compound, space group, case, functional, result, lab value
Au2Ge2Te5(11-20) surface, P-3m1, 8.4 Å film, PBE, surface energy 0.25 J/m2, -
MgO, I4/mmm, "Li_i⁰, under -1.2% of biaxial strain in the (001) plane, 32-atom cell", PBE, largest shift of a host atom 0.258 Å, -
Ga2In2Se3Te, P3m1, -, HSE06, calculated widest gap near the Fermi level 0.557 eV; calculated gap between filled and empty levels 0.557 eV, -
ilmenite-type SnZnO3(0001) surface, R-3, 9.5 Å film, SevenNet-0 (machine-learned potential), surface energy 0.32 J/m2, -
wurtzite InP, P63mc, -, PBE, lattice constant a 4.206 Å; lattice constant c 6.901 Å; density 4.580 g/cm³; mean distance to the nearest neighbour 2.578 Å; mean distance from In to its 4 nearest neighbours 2.580 Å, "InP (P63mc): a = 4.142, c = 6.801 Å (nanostructure, X-ray diffraction); InP (zincblende, F-43m): density = 4.78 g/cm³"
Au3Cu2BiIn2Sn, P3m1, -, PBE, density of states within about 0.4 eV of the Fermi level 0.359 states/eV per atom, -
Sn2In2O6IBr, Fmmm, -, PBEsol, formation energy -0.98 eV/atom, -
MoNbCN, P3m1, "Va_C⁰, 36-atom cell", PBEsol, density of states within about 0.4 eV of the Fermi level 0.377 states/eV per atom, -